First-principles data

[DFT (PBEsol)] α-Bi2O3 in P21/c, +4.5% biaxial strain in the (001) plane: volume = 17 Å³ per atom [observed: unstrained Bi2O3 (P21/c): volume 16.47 Å³/atom (diffraction)]